Computed values

| Crystal | Symmetry | Case | Functional | Remark | Result | experiment |
|---|---|---|---|---|---|---|
| cubic RuPd3 | No. 221 | - | PBEsol | - | V/N 14 A^3/atom | - |
| rock-salt MgS | Fm-3m | - | PET-OMat-S (machine-learned potential) | - | V/N 18 A^3/atom | volume = 17.61 Å³/atom (diffraction) |
| tetragonal MgZnO2 | No. 123 | -1.2% biaxial strain in the (001) plane | MS2 | doubtful | m_h* (harmonic average over directions) 0.889 m_e | - |
| fluorite-type PtGa2 | Fm-3m | - | r²SCAN | - | electron-phonon resistivity at 300 K 11 μΩ-cm | resistivity = 19.05 μΩ cm (single crystal, 293 K, four-probe) |
| β-tin Si | I41/amd | - | PET-OMAD-S (machine-learned potential) | - | arithmetic mean of the Voigt and Reuss shear moduli 46.18 GPa; Hill-averaged Young's modulus 121.8 GPa; elastic stiffness c11 160.2 GPa; elastic stiffness c12 118.8 GPa; elastic stiffness c13 71.44 GPa; elastic stiffness c33 165.8 GPa | Si (Fd-3m): shear modulus = 64.1 GPa, Young's modulus = 161 GPa (polycrystal) |
| Cs2SnBr4Cl2 | I4/mmm | - | PBEsol | - | V/N 34 A^3/atom | - |
| bcc Ba | - | - | PET-OMAD-S (machine-learned potential) | - | arithmetic mean of the Voigt and Reuss shear moduli 5.20 GPa; Hill-averaged Young's modulus 12.42 GPa; elastic stiffness c11 12.89 GPa; elastic stiffness c12 3.67 GPa; elastic stiffness c44 5.64 GPa; Poisson's ratio (Hill) 0.193 | shear modulus = 4.8 GPa, Young's modulus = 12.4 GPa (BCC, 298 K), C11 = 12.6 GPa (single crystal), C12 = 8 GPa (single crystal), C44 = 9.5 GPa (300 K, inelastic neutron scattering), Poisson's ratio = 0.276 (bcc (A2)) |
| trigonal Sn2O | No. 164 | - | PBEsol | - | ρ_0λ within the basal plane 7.648 10⁻¹⁶ Ω m²; product of resistivity and electron mean free path along the c direction 11.85 10⁻¹⁶ Ω m² | - |